Simulation summary

β-sodium disulfide by GW (G₀W₀@PBE) -> theoretical lowest direct bandgap 2.872 eV
defect chalcopyrite cadmium thiogallate [I-4, no. 82] by HSE06@PBE -> theoretical lowest direct bandgap 3.272 eV [experiment: smallest direct gap = 3.25 eV (thiogallate, 300 K, forbidden transition, optical)]
ordered AlAs0.5P0.5 [R3m, no. 160], +1% biaxial strain in the (11-20) plane by mBJ -> theoretical lowest direct bandgap 2.791 eV
wurtzite aluminum arsenide [P63mc, no. 186], on the lattice of GaAs by PBEsol0 -> theoretical lowest direct bandgap 3.220 eV [experiment: unstrained AlAs (zincblende, F-43m): smallest direct gap = 3.03 eV (300 K, excitonic gap, high impurity content, photoluminescence)]
ordered Sn0.5Ge0.5O2 [Cmmm, no. 65], +0.75% shear strain between [100] and [001] by HSE06@PBE -> theoretical lowest direct bandgap 2.775 eV
high-temperature clinoenstatite (magnesium metasilicate) [C2/c, no. 15], -0.5% uniaxial strain along [100] by HSE06@PBE -> theoretical lowest direct bandgap 6.517 eV [experiment: unstrained MgSiO3 (enstatite, Pbca): band gap = 8.8 eV (300 K, normal-incidence specular reflectance)]
ordered Mg0.25Zn0.75O [Amm2, no. 38] by GW (G₀W₀@PBE) -> theoretical lowest direct bandgap 2.785 eV [experiment: Mg0.25Zn0.75O (alloy, wurtzite, P63mc): band gap = 3.8 eV (film, 300 K, optical absorption)]
Ge2HfN4 [P21/m, no. 11] by HSE06@PBE -> theoretical lowest direct bandgap 3.119 eV
Pt2Y2SiTe [R3m, no. 160] by LAK (remark: doubtful: the gap is so narrow that the bands may be crossed or inverted) -> theoretical lowest direct bandgap 0.077 eV
indium niobate (InNbO4) [P-4m2, no. 115] by HSE06 -> theoretical lowest direct bandgap 3.743 eV
molybdenum disulphide (MoS2), two-dimensional structure, +2.4% biaxial strain in its plane by HSE06@PBE -> theoretical lowest direct bandgap 1.858 eV
ordered Si0.75Ge0.25O2 [Immm, no. 71] by PBE -> theoretical lowest direct bandgap 3.519 eV